DFT results

PBEsol+D3 gives Cd7STe6 in I-4m2 a mean electron effective mass of 0.06 m_e.
DFT (r2SCAN) gives Ag3AsS3 in R3c (remark: doubtful) a mean electron effective mass of 0.47 m_e.
DFT (r2SCAN) gives CsZnF3 in Pm-3m a mean electron effective mass of 0.42 m_e.
DFT-PBEsol gives Li8ZrSnO8 in Amm2 a mean electron effective mass of 0.68 m_e.
DFT (LDA) predicts that Na4HgP2 in R-3m (+1.5% uniaxial deformation along [0001]) has a mean electron effective mass of 0.20 m_e.
rev-vdW-DF2 gives Sr2TeBr2 in R-3m a mean electron effective mass of 0.59 m_e.
LDA+SOC gives ordered Zr0.5Ti0.5S2 in I-4 a mean electron effective mass of 1.12 m_e.
AK13 predicts that MgSiO3 post-perovskite in Cmcm has a mean electron effective mass of 0.44 m_e.
DFT (r2SCAN) gives GaN in P42/mnm a mean electron effective mass of 0.19 m_e. Experiment gives GaN (P63mc) an electron mass of 0.22 m_e (300 K, experimental literature value).
PBEsol+D3 predicts that delafossite CuGaO2 (strained +1.12% in shear between [1-100] and [0001]) has a mean electron effective mass of 0.44 m_e.
DFT-PBEsol predicts that Tl2HCl in P4/mmm (remark: doubtful: the gap is so narrow that the bands may be inverted) has a mean electron effective mass of 0.35 m_e.
TASK predicts that kesterite Cu2ZnSiS4 has a mean electron effective mass of 0.34 m_e.